NiIrSi in F-43m
functional: PBEsol+DMFT at 600 K with a fixed double counting
DMFT magnetic-ion character of the band-edge states (lesser of the two edge values, 0 if there is no gap or a broad band defines it): 0.00 %

chalcopyrite copper aluminium diselenide
functional: DFT-HSE06
V/N: 21.9 Å³/atom
measured: volume = 21.54 Å³/atom (diffraction)

YAgTe2 (yttrium silver telluride) in P-421m
functional: the Wannier-Mott model (on r2SCAN's masses and permittivity)
remark: by the Wannier-Mott model
calculated exciton binding energy included in the optical gap: 0.03 eV

MnNi7 in Fm-3m, (111) surface
functional: DFT-r2SCAN
surface energy σ: 2.09 J/m²

Rb3GaF6 (rubidium gallium fluoride) in Fm-3m
functional: DFT-r2SCAN
E_form: -3.03 eV/atom

anti-La2O3-type magnesium nitride
functional: DFT-HSE06
calculated minimum direct band gap: 2.81 eV
measured: Mg3N2 (Ia-3): band gap = 2.8 eV

cubic SrVO3 in Pm-3m
functional: DFT-r2SCAN
maximum atomic magnetic moment μ_max: 0.82 μ_B
net magnetization: 0.21 T
absolute spin polarisation at the Fermi level: 99 %
energy of the lowest non-ferromagnetic order relative to the ferromagnetic state: 4 meV per magnetic atom

Hf7N8 (hafnium nitride) in P-1
functional: DFT-r2SCAN
crystallographic density Dx: 12.39 g/cc
energy above the convex hull of competing phases: -5 meV atom⁻¹
energy of cohesion: 7.43 eV/atom
DOS at EF: 0.20 per eV per atom